Calculated properties

CaCdSi (P6<sub>3</sub>/mmc) | DFT-PBEsol | near-Fermi-level density of states (DOS, window half-width ≈ 0.2 eV): 0.176 states/eV per atom | Voigt–Reuss–Hill shear modulus: 34.46 GPa | VRH-averaged elastic modulus E: 84.12 GPa | elastic stiffness constant C<sub>11</sub>: 136.3 GPa | elastic stiffness constant C<sub>12</sub>: 47.20 GPa | elastic stiffness constant C<sub>13</sub>: 33.02 GPa
HfFeNiSi<sub>2</sub> (I-4m2), -2.4% uniaxial deformation along [001] | N12-SX | near-Fermi-level density of states (DOS, window half-width ≈ 0.2 eV): 0.255 states/eV per atom
Al<sub>2</sub>Te<sub>3</sub> (Cc) | DFT-PBEsol | softest optical mode frequency at q = 0 (negative if unstable): 40.79 cm-1 | mean high-frequency relative permittivity: 8.775 | polarization-averaged long-wavelength refractive index: 2.962
LiCaN (P4<sub>2</sub>/mmc) | r2SCAN+rVV10 | E<sub>f</sub>: -0.81 eV per atom; vs expt.: LiCaN (Pnma): formation enthalpy -217 kJ/mol (powder, high-temperature oxide melt drop solution calorimetry)
AlSb (F-43m), at p = 2 GPa | DFT-r2SCAN | length of lattice vector a: 6.115 Å | mass density: 4.320 g/cc | average nearest-neighbour interatomic distance: 2.648 Å | distance from aluminum to the closest atom in its first coordination shell: 2.648 Å | maximum first-shell Al–neighbour separation r<sub>max</sub>: 2.648 Å | ΔV/V: -3.271 %; vs expt.: AlSb (F-43m) at ambient pressure: density 4.18 g/cm³ (solid at its melting point); AlSb (zincblende, F-43m) at ambient pressure: a = 6.13 Å (293 K)
Fe2CrCSn (P4/mmm), -3% uniaxial strain along [001] | DFT-r2SCAN | average lateral strain: 0.471 %
W5Mo (P-3m1) | DFT-HSE06 | E<sub>f</sub>: 0.00 eV per atom
Hf<sub>3</sub>SSe<sub>4</sub>Te (P3m1) | r2SCAN+D3(BJ) | softest optical mode frequency at q = 0 (negative if unstable): 17.36 cm-1